| formula | space group | system | functional | remark | result | expt. |
|---|---|---|---|---|---|---|
| PtAgRhAl intermetallic | Pmmm | - | PET-OMat-S (machine-learned potential) | - | lowest optical phonon frequency at Γ (imaginary shown as negative) 77.85 1/cm | - |
| infinite-layer CaFeO2 | P4/mmm | same cell size and shape as CaCuO2 | PET-OMat-S (machine-learned potential) | - | C44 37.67 GPa; Poisson's ratio (Voigt–Reuss–Hill average) 0.266; aggregate compressional wave velocity V_P 6.760 km/s; polycrystalline transverse sound velocity 3.815 km/s; Debye temperature from elastic wave velocities 551.7 K | - |
| zinc blende gallium nitride | - | - | GGA-PBEsol | - | harmonic mean of the directional hole effective masses 0.353 mₑ | GaN (wurtzite, P63mc): hole mass 0.8 m_e (approximate) |
| LiPd2Mg | Fm-3m | - | PET-OMat-S (machine-learned potential) | - | enthalpy of formation -0.62 eV per atom | - |
| zinc blende ZnTe | - | (001) plane strained biaxially by -1.2% | GGA-PBE | - | energy relative to the unstrained structure 1.775 meV/atom; direction-averaged in-plane stress σ_ip (positive for tension) -0.748 GPa | - |
| SrAg2Al2 intermetallic | I4/mmm | - | PET-OMAD-S (machine-learned potential) | - | enthalpy of formation -0.25 eV per atom | - |
| ordered Sn0.1Si0.4Ge0.5 | Cm | -3% strain applied along the [001] axis | r²SCAN | - | a 13.20 angstrom; cell length b 4.018 angstrom; c lattice constant 9.497 angstrom; calculated density 4.459 g/cm^3; average nearest-neighbor distance ⟨d_NN⟩ 2.387 angstrom; distance from silicon to the closest atom in its first coordination shell 2.349 angstrom | - |
| WPI | P-6m2 | - | r²SCAN | - | Fermi-level density of states 0.604 states/eV per atom | - |
| Sc2Hf3C4O | R3m | - | MACE-MPA-0 (machine-learned potential) | - | enthalpy of formation -1.28 eV per atom | - |
| Ba2SrZr2SnO9 | P3m1 | at a pressure of 8 GPa | GGA-PBE | - | V/N 14.1 Å3/atom | - |
| La4N2Se3 | Pnnm | - | SevenNet-l3i5 (machine-learned potential) | - | incompressibility 61 GPa | - |
| wurtzite CdTe | P63mc | +1.6% biaxial strain in the (0001) plane, other dimensions held | HSE06@PBE | - | calculated min. direct gap 1.445 eV | CdTe (P63mc): band gap 1.47 eV (film, UV-Vis absorption) |
| P4S5 | P21/m | +3.6% shear strain between [100] and [010] | LAK | doubtful | harmonic mean of the directional hole effective masses 1.512 mₑ | - |
| LaB12Pb | P4/mmm | +2% biaxial strain parallel to (001), zero out-of-plane strain | GGA-PBE | - | calculated energy gap 0.00 eV | - |
| MnAg | R-3m | on the lattice of MnCu | GGA-PBE | - | net magnetization 1.05 μ_B/atom | - |
| Ca3AsPO7 | I4mm | - | PBE+D3(BJ) | - | density of states within about 0.4 eV of the Fermi energy 0.103 states/eV per atom | - |
| NaAgMnO2 | Cccm | - | r²SCAN | - | maximum atom-resolved spin moment 4.230 μB | - |
| NiAuSn8 | C222 | - | GGA-PBE | - | density of states within about 0.2 eV of the Fermi energy 0.378 states/eV per atom | - |
| calcium manganite (CaMnO3) | Pm-3m | at a pressure of 5 GPa | LDA+U | - | maximum atom-resolved spin moment 2.847 μB | CaMnO3 (orthorhombic perovskite, Pnma) at ambient pressure: ordered moment 2.75 μB (for Mn) |
| MoAsF | R3m | +2.25% uniaxial strain along [1-100], other dimensions held | PBE+D3(BJ) | doubtful | CBM effective mass 0.99 mₑ | - |
| Pd3Ni4Ge4Si | I4mm | - | GGA-PBEsol | - | density of states within about 0.4 eV of the Fermi energy 0.416 states/eV per atom | - |
| GaBNP | P-6m2 | same cell size and shape as AlBNP | DFT-LDA | - | lowest optical phonon frequency at Γ (imaginary shown as negative) 41.08 1/cm | - |
| InHgO | Cmme | at 9 GPa | GGA-PBEsol | - | a 6.738 angstrom; cell length b 9.613 angstrom; c lattice constant 3.222 angstrom; calculated density 10.55 g/cm^3; average nearest-neighbor distance ⟨d_NN⟩ 2.249 angstrom | - |
| sodium titanium oxide Na2TiO3 | C2/c | +1% strain along [001], no Poisson relaxation | PET-OMAD-S (machine-learned potential) | - | energy relative to the unstrained structure 0.581 meV/atom; axial stress under uniaxial loading (tensile positive) 1.710 GPa | - |
| cobalt nickel titanium oxide CoNiTi2O6 | R3 | +3.6% strain along [0001], no Poisson relaxation | PET-OMat-S (machine-learned potential) | not the ground state | energy relative to the unstrained structure 9.955 meV/atom; axial stress under uniaxial loading (tensile positive) 8.354 GPa | - |
| tantalum niobium nitride TaNb5N6 | Cm | - | SCAN | - | calculated energy gap 0.00 eV | - |
| B2 nickel monoaluminide | Pm-3m | - | EAM (force field) | - | V/N 11.4 Å3/atom | volume 11.96 Å³/atom (diffraction) |
| Ga7AlN2Sb6 | R3m | - | GGA-PBE | - | calculated density 5.251 g/cm^3; average nearest-neighbor distance ⟨d_NN⟩ 2.419 angstrom; a 4.130 angstrom; c lattice constant 81.78 angstrom; mean bond length between the Sb site and its 4 nearest neighbours 2.632 angstrom | - |
| layered perovskite KLaTiO4 | - | (001) plane strained biaxially by -1% | DFT-LDA | - | calculated min. direct gap 2.484 eV | unstrained KLaTiO4 (P4/nmm): band gap 4.09 eV (powder) |
| Li2RhAl intermetallic | F-43m | +1.2% strain applied along the [110] axis | r²SCAN | - | calculated density 4.494 g/cm^3; average nearest-neighbor distance ⟨d_NN⟩ 2.570 angstrom; distance from lithium to the closest atom in its first coordination shell 2.567 angstrom; maximum first-shell bond length around lithium 2.601 angstrom; average strain perpendicular to the loading direction -0.300 % | - |
| potassium lanthanum titanium oxide KLaTi2O6 | P4/mmm | - | GGA-PBEsol | - | V/N 11.8 Å3/atom | - |
| cubic BTO | - | - | DFT-LDA | - | V/N 12.3 Å3/atom | volume 13.14 Å³/atom (298 K, diffraction) |